nickel palladium silicide (NiPd5Si3) in I-4m2, tetragonal, -0.5% uniaxial strain along [100]; HSEsol; volume per atom: 14 Å³/atom
YPd2Tl3 intermetallic in P6/mmm, hexagonal; PET-OMAD-S (machine-learned potential); Hill shear modulus: 28.26 GPa; aggregate Young's modulus Y (VRH): 76.67 GPa; C11: 115.3 GPa; C12: 71.90 GPa; C13: 69.93 GPa; C33: 153.9 GPa
VSiC2 in R3m, rhombohedral; RPA@r2SCAN; E_f: 0.1 eV per atom
CaNaAuGeS4 in C2; mBEEF; hole effective mass m_h* harmonically averaged over directions: 1.047 m_e
sodium indium gallium selenide (Na2InGaSe4) in I-4, tetragonal; PET-OMAD-S+D3(BJ) (machine-learned potential) (remark: doubtful: it relaxed to a cell whose proportions differ from the given one's by over 8%); C11: 72.21 GPa; C12: 34.85 GPa; C13: 15.90 GPa; C33: 34.79 GPa; C44: 15.76 GPa
aluminum selenide (Al2Se3) in Pna21, orthorhombic, +0.8% uniaxial strain along [100]; PET-OMAD-S+D3(BJ) (machine-learned potential); volume per atom: 21 Å³/atom [measured: unstrained Al2Se3 (Cc): volume 24.63 Å³/atom (diffraction)]
titanium silicide (Ti2Si3) in P-4c2, tetragonal; GGA-PBEsol; E_f: -0.3 eV per atom
CuAu-type CuInS2, +1.6% biaxial strain in the (001) plane; HSE06; calculated direct gap E_g,dir: 1.125 eV; median of the optical transition energies: 6.361 eV; E(ε) − E(0): 2.297 meV/atom; half-trace of the in-plane stress tensor (compression negative): 1.147 GPa [measured: unstrained CuInS2 (I-42d): band gap 1.56 eV]